Computed values

formula	space group	theory	remark	enthalpy of formation [eV atom⁻¹]	expt.
NaAlGe	P4/nmm	AM05	-	-0.16	-
Bi7O5F11	C2, #5	HSE06, corrected for spin-orbit coupling	it relaxed far from the starting structure	-1.87	-
perovskite neodymium gallate	-	PBE0	-	-2.79	-
Ba2BiFeS5	Pnma, #62	PBE0	-	-1.41	-
orthorhombic ZnSiN2	Pna21	vdW-DF-cx	-	-0.92	-
Tl-2212 (Tl-2212)	-	r2SCAN+D4	-	-1.74	-
Pd2HfIn	Fm-3m	vdW-DF-cx	-	-0.71	-
NaBO2	R-3c	DFT (LDA)	-	-2.50	formation enthalpy -975.7 kJ/mol (298 K)
antimony(III) oxide (Sb2O3)	Fd-3m, #227	PBE0	-	-1.30	formation enthalpy -344.3 kcal/mol for Sb4O6, or -1.493 eV/atom (senarmontite, 298 K)
CaTa2O6	Pnma	r2SCAN, corrected for spin-orbit coupling	-	-3.29	-
orthorhombic sodium fluoroborate	-	DFT-PBEsol	-	-2.97	formation enthalpy -1843.5 kJ/mol (298 K)
PbFCl-type lanthanum oxychloride	-	BLYP	-	-3.26	formation enthalpy -1014 kJ/mol (powder, average of published experimental values)
BaAl4Se7	Pc, #7	B3LYP	-	-1.40	-
Mg2Cu	Fddd, #70	MACE-MPA-0 (a learned potential that was trained on PBE), at its own relaxed structure and not DFT's	-	-0.11	formation enthalpy -29.5 kJ/mol (orthorhombic, 298 K)
spinel cadmium chromite	-	r2SCAN+D4	-	-2.19	-
BaCu2GeS4	P3121, #152	rev-vdW-DF2	-	-0.89	-
L12 FePt3	-	PET-OMATPES (a learned potential that was trained on r2SCAN), at its own relaxed structure and not DFT's	-	-0.29	formation enthalpy -82.6 kJ/mol (give or take 0.024)
ilmenite cobalt(II) titanate	-	DFT-PBEsol	-	-2.14	formation enthalpy -1207.5 kJ/mol (trigonal, 298 K)
pyrite-type RhSe2	Pa-3	HSEsol	-	-0.57	-
LiCu3TiS4	P-43m, #215	DFT-PBEsol	-	-0.86	-
CsCl-type cesium iodide	-	rVV10	-	-1.61	formation enthalpy -337 kJ/mol (298 K)
AlB2-type zirconium diboride	P6/mmm, #191	revPBE	-	-1.00	formation enthalpy -326.6 kJ/mol (AlB2 type (C32))
NaCl-type terbium nitride	-	HSEsol	-	-1.88	formation enthalpy -350 kJ/mol (powder, 298 K, oxide melt solution calorimetry)
cubic Laves phase MgCu2	-	DFT-PBE	-	-0.15	formation enthalpy -33.55 kJ/mol (calorimetry)